DFT results

PBE run on W3Mo2N5 (space group P-6m2), neutral O interstitial, 40-atom cell finished: DOS near EF (about ±0.4 eV) = 0.445 states/eV per atom
BLYP run on Na2PdC2 (space group P-3m1), B replacing C, -1.2% biaxial strain in the (0001) plane (indexed on the ordered cell), 16.7% B doping (remark: doubtful) finished: net spin magnetic moment per cell = 0.239 Bohr magnetons, maximum atom-resolved spin moment = 0.052 Bohr magnetons
PBEsol run on AuCuSn2 (space group P-6m2), (11-20) surface plane, 10.6 Å thick finished: E_vac − EF = 4.39 eV
r²SCAN run on Zr2CSn MAX phase, (11-20) surface plane, 5.0 Å thick finished: DOS near EF (about ±0.2 eV) = 0.538 states/eV per atom
HSE06+D3(BJ) run on quartz (silicon dioxide) (space group P3_121) finished: calculated direct band gap = 7.972 eV [measured: SiO2 (P42/mnm): optical gap = 8.75 eV (single crystal, 290 K, optical absorption threshold)]
LDA run on MnFeNi6 (space group P4/mmm) finished: DOS near EF (about ±0.4 eV) = 0.801 states/eV per atom, degree of spin polarisation around EF = -25.57 %, maximum atom-resolved spin moment = 3.422 Bohr magnetons
PBE run on In2GaAlP4 (space group P3m1), Ge substituting for Ga, 1 in 4 (remark: doubtful: the moment doesn't fit the electron count, so bands are partly filled on this k-mesh) finished: calculated energy of the lowest unoccupied state relative to the highest occupied state = 0.000 eV
r²SCAN run on Hf5C2N3 (space group C2/m), S replacing N (site 2 of 2), substituted fraction x = 1/9 finished: substitution energy = 1.96 eV
r²SCAN+rVV10 run on AlB3As4 (space group P-43m) (remark: doubtful: it includes the strain energy of another functional's geometry) finished: formation energy referenced to the F-43m phases of BAs and AlAs = 223.2 meV per atom
PET-OMAD-S (machine-learned potential) run on BiSb3S2Te4 (space group Cm) (remark: without LO-TO splitting) finished: ω_max(Γ) = 230 cm⁻¹
PBEsol run on Ba2NbTiO6 (space group P4/mmm), Ta replacing Ti, substituted fraction x = 1/4 finished: unit-cell parameter a = 4.040 Å, c-axis length = 8.069 Å, mean distance between the dopant and its 6 nearest neighbours = 2.010 Å, relative change in volume per atom = 0.980 %
PBE run on ordered In0.5Al0.5N (space group R3m), (11-20) surface plane, 5.0 Å thick finished: electron affinity χ = 4.42 eV
PBEsol run on lacunar spinel GaNb4Se8, neutral Se-site vacancy (4-fold site), 26-atom host supercell finished: average outward movement of the atoms coordinating the defect site = -0.099 Å, largest displacement of a host atom = 0.683 Å
HSE06@PBE run on ordered Mg0.5Cd0.5SnO3 (space group R3) finished: calculated maximum gap around the Fermi energy = 3.334 eV, calculated energy of the lowest unoccupied state relative to the highest occupied state = 3.334 eV
MACE-MPA-0 (machine-learned potential) run on CuCoAl2 (space group P4/mmm), (110) surface plane, 8.0 Å thick finished: γ_surf = 1.48 J m⁻²
SCAN run on ordered YSc0.5In0.5N2 (space group P4mm), (110) surface plane, 7.1 Å thick finished: electron affinity χ = 2.31 eV
PBEsol run on orthorhombic platinum silicide finished: DOS near EF (about ±0.2 eV) = 0.232 states/eV per atom
PET-OMat-S (machine-learned potential) run on CaCu5-type LaCu5 finished: mean atomic volume = 15.9 Å3/atom
PBE run on BeZn3Si4C4S4, two-dimensional crystal (remark: doubtful: the cell and its end members may not have kept one structure) finished: enthalpy of mixing from the two-dimensional end members BeSiCS and ZnSiCS of the same structure type = -4.651 meV per atom
PBE run on YTi2Ga4 (space group I4/mmm) finished: DOS near EF (about ±0.4 eV) = 0.802 states/eV per atom
PBEsol run on Zn2SO (space group P4/mmm), (110) surface plane, 4.7 Å thick finished: γ_surf = 0.04 J m⁻²
LDA run on ordered Hf0.5Ti0.5O2 (space group P-42_1m), (100) surface plane, 7.0 Å thick finished: γ_surf = 1.38 J m⁻²
HSEsol run on cubic inverse perovskite Ca3GeO finished: calculated band-gap energy = 0.48 eV [measured: Ca3GeO (Imma): band gap = 0.8 eV (powder, diffuse reflectance)]
HSE06@PBE run on In3Ga2AlP6 (space group C2), (100) surface, 12.0 Å film finished: calculated band-gap energy = 1.89 eV